Computed values

- Zn2SSe in P3m1, -1.5% biaxial strain in the (0001) plane: MACE-MPA-0 (machine-learned potential) V/N 21.5 Å3/atom
- europium titanate (EuTiO3) in Pm-3m, no. 221: SevenNet-l3i5 (machine-learned potential) V/N 12.2 Å3/atom [lab value: volume = 11.91 Å³/atom (diffraction)]
- Ba2LuNbO6 in Fm-3m, no. 225: LDA V/N 14.1 Å3/atom
- ZnGe3O7 in C2, no. 5: r2SCAN V/N 11.1 Å3/atom